Calculated properties

Formula  Space group  Case  Functional  Remark  Result  experiment
ZrTe2  R-3m  -  LDA  -  density of states within about 0.2 eV of the Fermi level 0.309 states/eV per atom; mean Fermi velocity 4.588 10⁵ m/s  -
AgSc2AsSe2  I-4m2  -  r2SCAN  -  bulk modulus 54 GPa  -
Pb5SnSe3S3  P4/mmm  -  LDA  -  elastic constant C44 19.86 GPa; Poisson's ratio (Hill average) 0.265; longitudinal speed of sound in a polycrystal 3.664 km/s; transverse speed of sound in a polycrystal 2.071 km/s; elastic Debye temperature 232.8 K  -
Sc5InN6  P4/mmm  biaxial ε_∥ = -3%, (001) plane  PET-MAD-S 1.6 (machine-learned potential)  -  energy relative to the unstrained cell 31.25 meV/atom; mean in-plane stress, positive in tension -15.73 GPa  -
WAl2  I4/mmm  -  MACE-MPA-0 (machine-learned potential)  -  volume 15.0 Å³ per atom  -
UIn3  Pm-3m  -  r2SCAN  -  transverse speed of sound in a polycrystal 2.136 km/s; elastic Debye temperature 241.6 K  Debye temperature = 174 K (AuCu3 type, powder, 0 K, calorimetric, approximate, not corrected for antiferromagnetic contribution, low-temperature specific heat)
FeNi2Ga  P4/mmm  at 2.5 GPa  mTASK  -  density of states within about 0.2 eV of the Fermi level 0.359 states/eV per atom; mean Fermi velocity 5.116 10⁵ m/s; spin polarisation near the Fermi level -9.42 %; largest spin moment on one atom 3.027 μB  -
Ti3Al  P63/mmc  -1% biaxial strain in the (11-20) plane  EAM (force field)  -  energy relative to the unstrained cell 2.343 meV/atom; mean in-plane stress, positive in tension -2.175 GPa  -
LiNbPt2  P4/mmm  -  PBEsol  -  calculated band gap 0.00 eV  -
CsPCl6  F-43m  -  PBEsol  -  Poisson's ratio (Hill average) 0.341; longitudinal speed of sound in a polycrystal 1.837 km/s; transverse speed of sound in a polycrystal 0.903 km/s; elastic Debye temperature 94.47 K  -
MgTaPdAu  P4mm  -  PET-OMat-S (machine-learned potential)  -  elastic constant C44 73.68 GPa; Poisson's ratio (Hill average) 0.319; longitudinal speed of sound in a polycrystal 3.904 km/s; transverse speed of sound in a polycrystal 2.015 km/s; elastic Debye temperature 261.5 K  -
K3In2Br5  I4/mmm  -  PET-OMat-S (machine-learned potential)  -  volume 37.6 Å³ per atom  -
Ru2Ge3  R-3c  biaxial ε_∥ = -0.5%, (10-10) plane  r2SCAN  -  calculated smallest direct gap 0.283 eV  unstrained Ru2Ge3 (high-temperature, P-4c2): band gap = 0.34 eV (thermal gap)
CrAsS4  -  free-standing 2D crystal, in the unit cell of CrPS4  HSE06  -  ionization potential 6.57 eV  -
VTe2  P6_3mc  -  vdW-DF2  -  density of states within about 0.2 eV of the Fermi level 0.825 states/eV per atom; spin polarisation near the Fermi level 57.19 %; largest spin moment on one atom 1.397 μB  -
C12H4N2Se2  P-1  -  HSE06+D3  -  calculated band gap 1.27 eV  -
Zn2NF  I4_1/amd  -  r2SCAN  doubtful  mean distance to the nearest neighbour 2.111 Å  -
ordered Hg0.6Zn0.4S  I-4m2  -  LAK  -  mean electron effective mass 0.10 electron masses  -
Zr4W  I4/m  -  GAM  -  density of states within about 0.2 eV of the Fermi level 1.414 states/eV per atom  -
Mn3P  I-4  +1.6% uniaxial strain along [001]  PBEsol  -  volume 10.6 Å³ per atom  unstrained Mn3P (I-4): volume = 12.13 Å³/atom (diffraction)
CdTe  P6_3/mmc  at 4 gigapascals  r2SCAN  -  lattice constant a 4.797 Å; lattice constant c 6.307 Å; density 6.341 g/cm³; mean distance to the nearest neighbour 2.770 Å; mean distance from the Cd site to its 3 nearest neighbours 2.770 Å  CdTe (cubic, F-43m) at ambient pressure: density = 5.85 g/cm³
ordered LaInSe0.5S2.5  Cm  -  PET-OMat-S+D3(BJ) (machine-learned potential)  -  volume 27.0 Å³ per atom  -
ordered Ga0.625Al0.375P0.125Sb0.875  Pmm2  -  HSE06  doubtful: it includes the strain energy of another functional's geometry  formation energy -0.27 eV per atom  -
hcp Zn  P6_3/mmc  -  HSE03  -  calculated band gap 0.00 eV  band gap = 0 eV (a metal, no gap)
C4H8N2O4  C2/m  -  MN12-SX  -  calculated band gap 4.58 eV  -
ordered Sr0.25Ca0.75Mg  P4/mmm  -  PET-OMat-S (machine-learned potential)  -  elastic constant C44 20.15 GPa; Poisson's ratio (Hill average) 0.262; longitudinal speed of sound in a polycrystal 4.469 km/s; transverse speed of sound in a polycrystal 2.537 km/s; elastic Debye temperature 263.1 K  -
In3BP4  Imm2  +1.2% biaxial strain in the (001) plane  PET-MAD-S 1.6 (machine-learned potential)  -  energy relative to the unstrained cell 1.107 meV/atom; mean in-plane stress, positive in tension 0.612 GPa  -
pyrite-type LiO2  -  at 2.5 gigapascals  r2SCAN-L  -  density of states within about 0.4 eV of the Fermi level 1.212 states/eV per atom  -
ZnAg2Mn2O6  R-3  -  r2SCAN  -  volume 11.5 Å³ per atom  -
C10H10Br2N2  P-1  -  rVV10  -  lattice constant a 6.141 Å; lattice constant b 7.326 Å; lattice constant c 7.433 Å; density 1.901 g/cm³; mean distance to the nearest neighbour 1.201 Å; shortest distance from C to its first shell of neighbours 1.087 Å  a = 4.897, b = 7.654, c = 7.971 Å (single crystal, 293 K, single-crystal X-ray diffraction, on the paper's own axes)
YPd4Cu2Si  R-3m  biaxial ε_∥ = -1.5%, (0001) plane  LDA  -  density of states within about 0.2 eV of the Fermi level 0.468 states/eV per atom  -
LaNiO6Cl  P312  -  HSE06  not the ground state  shear modulus (Hill average) 58.69 GPa; Young's modulus (Hill average) 155.7 GPa; elastic constant C11 254.7 GPa; elastic constant C12 130.8 GPa; elastic constant C13 92.36 GPa; elastic constant C33 217.4 GPa  -